First-principles data

We ran r²SCAN on In_Pb in orthorhombic Ba1 Hf2 O6 Pb1 (Amm2) (1 in 4) and found that its net spin moment of the cell is 1 μB and its largest spin moment on one atom is 0.235 μB. When a (100)-oriented surface of tetragonal B2 C2 Sr1 (I4/mcm) (10.8 Å film) is calculated with LAK, the computed band gap is 1.48 eV. When Al_Cd in rhombohedral Cd1 In1 Sb1 Se1 (R3m) (1 in 7) is calculated with r²SCAN+SOC (remark: doubtful: it includes the strain energy of another functional's geometry), the substitution energy is 0.61 eV. When rhombohedral B2 Nb1 O6 Sr1 (R-3) is calculated with HSE, the density of states within about 0.4 eV of the Fermi level is 0.281 states/eV per atom. When a (100)-oriented surface of tetragonal Ca1 Ir2 Ti2 (I4/mmm) (4.2 Å film) is calculated with r²SCAN+SOC, the density of states within about 0.2 eV of the Fermi level is 0.866 states/eV per atom. When a (101)-oriented surface of tetragonal F8 Fe2 Mn1 (I-42m) (13.0 Å film) is calculated with r²SCAN (remark: not the ground state), the ionization potential is 7.50 eV. We ran r²SCAN on monoclinic La3 Ru1 Te1 (C2/m) and found that its energy of formation is -0.86 eV per atom. When Ti substituting for In in InAl2BN4 (P-42m) (1 in 8) is calculated with r²SCAN, the substitution energy is -3.03 eV. We ran rVV10 on a sheet of rhombohedral Hf2 P1 Se2 (R-3m) (1 layer) (remark: doubtful) and found that its work function is 5.21 eV. When I_Te in cubic Mg1 Pt1 Te1 (F-43m) (1 in 8) is calculated with optB88-vdW, the density of states within about 0.4 eV of the Fermi level is 0.216 states/eV per atom. We ran r²SCAN on monoclinic P1 Se1 Si1 Te1 Y4 (P2/m) and found that its density of states within about 0.4 eV of the Fermi level is 0.256 states/eV per atom, its shear modulus (Hill average) is 49.18 GPa, its Young's modulus (Hill average) is 120.8 GPa, its energy of mixing from Y4SiPSe2 and Y4SiPTe2 in the P2/m structure is 15.27 meV/atom, its Poisson's ratio (Hill average) is 0.228 and its longitudinal speed of sound in a polycrystal is 5.252 km/s. We ran HISS on Bi_Ta (7-fold site) in orthorhombic B4 Ta3 (Immm) (1 in 15) and found that its density of states within about 0.4 eV of the Fermi level is 0.221 states/eV per atom. We ran MS-PBEl on a neutral Au vacancy (5-fold site) in La2Au3AgAl4 (P-4m2) (30-atom cell) and found that its density of states within about 0.4 eV of the Fermi level is 0.565 states/eV per atom. When neutral C_i in tetragonal La3 O2 Sn1 (I4/mmm) (30-atom cell) is calculated with r²SCAN, the density of states within about 0.4 eV of the Fermi level is 0.309 states/eV per atom. When a (001)-oriented surface of orthorhombic Co1 Nb1 (Pnma) (10.0 Å film) is calculated with LDA, the density of states within about 0.2 eV of the Fermi level is 0.863 states/eV per atom. We ran r²SCAN on a neutral Sr interstitial in Ba4SrCa3 (P4/mmm) (32-atom cell) and found that its largest shift of a host atom is 3.303 Å. We ran PET-OMat-S (machine-learned potential) on monoclinic Au6 Mg2 Pd1 (C2/m) and found that its shear modulus (Hill average) is 29.58 GPa, its Young's modulus (Hill average) is 81.74 GPa, its Poisson's ratio (Hill average) is 0.382, its longitudinal speed of sound in a polycrystal is 3.306 km/s, its transverse speed of sound in a polycrystal is 1.446 km/s and its elastic Debye temperature is 187.5 K. When CeRu4P12 (Im-3) is calculated with GGA-PBEsol, the lattice constant a is 8.007 Å. Measurements on it find a = 8.038 Å (X-ray diffraction). We ran GGA-PBEsol on a neutral Ag vacancy (3-fold site) in Ag5PS4Cl2 (Cm) (36-atom cell, from the pure elements) and found that its defect formation energy is 0.70 eV. We ran PBEsol+U on tetragonal Cu2 Ge2 Pr1 (I4/mmm) and found that its volume is 17.2 Å³ per atom. When a (110)-oriented surface of MnP-type tungsten phosphide (Pnma) (8.4 Å film) is calculated with rev-vdW-DF2, the work function is 4.85 eV. We ran r²SCAN on Si substituting for Al in Y2Cu3Zn4Al (P-4m2) (1 in 4) and found that its lattice constant a is 3.978 Å, its lattice constant c is 10.68 Å, its mean distance from the doped site to its 8 nearest neighbours is 2.646 Å and its change in volume per atom is -0.427 %. When tetragonal Nb1 Ni8 Rh4 W3 (I4/mmm) is calculated with MACE-MPA-0 (machine-learned potential), the shear modulus (Hill average) is 107.7 GPa, the Young's modulus (Hill average) is 283.1 GPa, the highest zone-centre vibration of the computed cell is 250.7 cm⁻¹, the energy of mixing from WRhNi2 and NbRhNi2 in the P4/mmm structure is -8.764 meV/atom, the Poisson's ratio (Hill average) is 0.314 and the longitudinal speed of sound in a polycrystal is 5.716 km/s. We ran r²SCAN on a (100)-oriented surface of tetragonal Hf1 Mg1 Zn1 (P4/nmm) (9.6 Å film) and found that its density of states within about 0.2 eV of the Fermi level is 0.577 states/eV per atom. When tetragonal Ni2 Si2 Yb1 (I4/mmm) is calculated with BEEF-vdW, the density of states within about 0.4 eV of the Fermi level is 0.615 states/eV per atom. When trigonal Pd7 Se1 Te8 (P3m1) (close pair) is calculated with r²SCAN+SOC, the density of states within about 0.4 eV of the Fermi level is 0.534 states/eV per atom. When a sheet of Br2 Pt1 Se2 is calculated with GGA-PBEsol, the ionization potential is 5.80 eV. When a (110) film of Cu5 Mg1 (about 10 Å thick ({311} on the underlying cubic axes), with Au for the outermost Cu) is calculated with HSE, the computed band gap is 0.00 eV. When a (110)-oriented surface of tetragonal B1 C3 Sc3 (P4/mmm) (7.0 Å film) is calculated with LDA, the work function is 4.09 eV. We ran HISS on a (110)-oriented surface of tetragonal Al1 Fe2 (I41/amd) (3.8 Å film) (remark: doubtful) and found that its work function is 4.04 eV. When neutral Rh_Y in tetragonal Rh2 Sn1 Y1 (P4/mmm) (32-atom cell) is calculated with SG4, the density of states within about 0.4 eV of the Fermi level is 0.591 states/eV per atom. When Rh_Ti in AlB2-type titanium diboride (1 in 8) is calculated with GGA-PBEsol, the substitution energy is 4.04 eV.